In in I4/mmm, (001) surface, 14.0 Å film by PBEsol+D3(BJ)+SOC => E<sub>vac</sub> − E<sub>F</sub> 4.05 eV [expt.: In (tetragonal, In type, I4/mmm): work function = 4.08 eV]
LuInGaAlO<sub>6</sub> in #8 by DFT (PBE) => calculated density 6.752 g/cc, mean nearest-neighbor separation 1.941 Å, lattice constant a 12.08 Å, b 3.262 Å, lattice parameter c 6.061 Å, lattice angle β of the conventional cell 96.72 deg
(110)-oriented D03 Fe<sub>3</sub>Ga surface, slab thickness = 8.0 Å by r2SCAN meta-GGA => E<sub>vac</sub> − E<sub>F</sub> 4.74 eV
(11-20)-oriented AgInTe<sub>2</sub> surface in #160, slab thickness = 4.7 Å by PET-OMat-S (machine-learned potential) => specific surface energy 0.14 J m-2
Hf<sub>2</sub>CN in #10, neutral Hf vacancy (site 1 of 4), 24-atom simulation cell, with respect to the elemental phases by SevenNet-l3i5 (machine-learned potential) => energy of formation 5.10 eV
GaAlAs<sub>2</sub> in #10, neutral Ga vacancy, periodic cell with 32 atoms by DFT (PBE) => calculated E<sub>LUMO</sub> − E<sub>HOMO</sub> 0.000 eV, calculated max. energy gap near E<sub>F</sub> 0.251 eV
V<sub>2</sub>TaNbO<sub>8</sub> in #21 by PET-OMat-S (machine-learned potential) => shear modulus (VRH average) 54.98 GPa, E<sub>VRH</sub> 148.6 GPa, highest zone-center phonon frequency of the computed cell 866.9 1/cm, ΔE<sub>mix</sub> vs. I-4m2 VNbO<sub>4</sub> and I-4m2 VTaO<sub>4</sub> 0.694 meV per atom, VRH Poisson's ratio 0.352, longitudinal wave velocity of the polycrystalline aggregate 6.659 km s⁻¹
(11-20)-oriented SrCaO<sub>2</sub> surface in #187, slab thickness = 8.5 Å by r2SCAN+rVV10 => CBM depth below vacuum 1.21 eV
(11-20)-oriented hexagonal MoP surface, slab thickness = 9.6 Å by DFT-LDA => E<sub>vac</sub> − E<sub>F</sub> 4.81 eV
rock-salt MgO by HSEsol => calculated energy band gap 6.42 eV [expt.: band gap = 7.8 eV]
fluorite MgF<sub>2</sub> in #225 by DFT (PBE) => highest zone-center phonon frequency of the computed cell 464.4 1/cm
HfZrSi<sub>2</sub>O<sub>8</sub> in #119 by DFT-LDA => cell volume per atom 10.6 Å³ per atom
ThCo<sub>2</sub>As<sub>2</sub> in #129 by DFT-LDA => magnetic moment per atom 0.12 Bohr magnetons per atom
(110)-oriented TiTaGe<sub>2</sub>Si<sub>2</sub> surface in #22, slab thickness = 6.3 Å by r2SCAN meta-GGA => density of states within about 0.2 eV of the Fermi energy 0.490 states/eV per atom
Cs<sub>2</sub>TlInF<sub>6</sub> in #225 by PBEsol+D3(BJ) => cell volume per atom 20.3 Å³ per atom
AgAuNi<sub>4</sub>Sn<sub>4</sub> in #6 by r2SCAN meta-GGA => formation energy from the elements -0.13 eV atom⁻¹